Calculated properties

[hybrid DFT (HSE06)] Cs2SrMnI4Br2 (I4/mmm, tetragonal): magnetic moment = 0.50 μB per atom
[BLYP] LiRuF6 (P312, trigonal), +2% (11-20) biaxial strain: magnetic moment = 0.38 μB per atom
[LAK] Ti2FeIr2PdAl2 (P-4m2), -1% biaxial strain in the (001) plane: magnetic moment = 0.11 μB per atom
[PBE0] AgMn2GaSe4 (I-42m, tetragonal) (remark: not the ground state): magnetic moment = 1.25 μB per atom
[r2SCAN+rVV10] NbRhCo4 (F-43m, cubic): magnetic moment = 1.19 μB per atom
[DFT (r2SCAN)] BaSrLaRuO6 (R3, rhombohedral), +1.5% uniaxial strain parallel to [11-20] (remark: not the ground state): magnetic moment = 0.30 μB per atom
[DFT (r2SCAN)] pyrochlore Lu2V2O7, +2.4% uniaxial strain parallel to [110]: magnetic moment = 0.18 μB per atom; vs experiment: Lu2V2O7 (Fd-3m): net moment = 0.176 μB/atom (at 5 K, by magnetisation measurements, on a polycrystal)
[hybrid DFT (HSE06)] Mn3Cu (Pm-3m, cubic) (remark: doubtful: the run may have ended in a false, metastable or unconverged electronic or spin state): magnetic moment = 1.05 μB per atom
[r2SCAN+rVV10] 1T-VSe2 (P-3m1, trigonal), -1% uniaxial strain parallel to [0001]: magnetic moment = 0.36 μB per atom
[rSCAN] FeCo2Ga (Fm-3m), +0.8% biaxial strain in the (001) plane: magnetic moment = 1.30 μB per atom; vs experiment: unstrained FeCo2Ga (Fm-3m): saturation moment per atom = 1.292 μB
[WC] CeSeH (P63/mmc): magnetic moment = 0.32 μB per atom
[mBEEF] YTi2Mn3 (P4/mmm, tetragonal), fixed YTi2Ru3 cell (remark: doubtful): magnetic moment = 1.08 μB per atom
[AM05+U] Mg3Mn3Se4Te2 (P3m1, trigonal) (remark: not the ground state): magnetic moment = 1.25 μB per atom
[DFT (PBEsol)] K2HfRuO6 (Fm-3m, cubic): magnetic moment = 0.02 μB per atom
[LDA+U] Pb2NiF6 (P-3): magnetic moment = 0.22 μB per atom
[BEEF-vdW] Ti6CoCuRh4 (I4/mmm, tetragonal) (remark: doubtful): magnetic moment = 0.11 μB per atom